Computed values

C54 TiSi2, (001)-plane biaxial strain: +2.4% by GGA-PBEsol -> unit-cell parameter a 4.876 Å, cell length b 8.379 Å, unit-cell edge length c 8.450 Å, density 4.003 g/cm3, mean nearest-neighbour distance 2.532 Å, minimum distance from Ti to its nearest neighbors 2.542 Å; vs expt.: TiSi2 (Fddd): a = 4.8, b = 8.268, c = 8.552 Å (diffraction, on the paper's own axes); unstrained TiSi2 (Fddd): density 4.043 g/cm³
HfTiN2 (space group P-6m2), +1.5% shear strain between [11-20] and [1-100] by MACE-MPA-0 (machine-learned potential) -> total energy per atom referenced to zero strain 1.291 meV atom⁻¹, shearing stress (τ) 2.597 GPa
Mo2W2S7Se (space group No. 156), +2% biaxial strain parallel to (0001), zero out-of-plane strain by GGA-PBEsol (remark: doubtful: the gap is so narrow that the bands may be inverted) -> electron effective mass 0.58 mₑ
Ga3Fe10La (space group No. 42) by GGA-PBE -> mean atomic volume 14.0 A^3/atom
AlGa2N3 (space group No. 156), -1.5% biaxial strain parallel to (0001), zero out-of-plane strain by GGA-PBEsol -> hole effective mass m_h* harmonically averaged over directions 0.613 mₑ, total energy per atom referenced to zero strain 8.040 meV atom⁻¹, average in-plane stress (tensile positive) -7.810 GPa
Cd4Al6O12S (space group I-43m) by GGA-PBE (remark: doubtful) -> hole effective mass m_h* harmonically averaged over directions 5.284 mₑ
TiZrHfSe6, two-dimensional crystal, biaxial strain ε_∥ = +1.2% by GGA-PBE -> calculated bandgap energy 0.21 eV
SnGaAg (space group No. 107) by GGA-PBEsol (remark: doubtful) -> mean Fermi velocity ⟨v_F⟩ 10.71 10⁵ m/s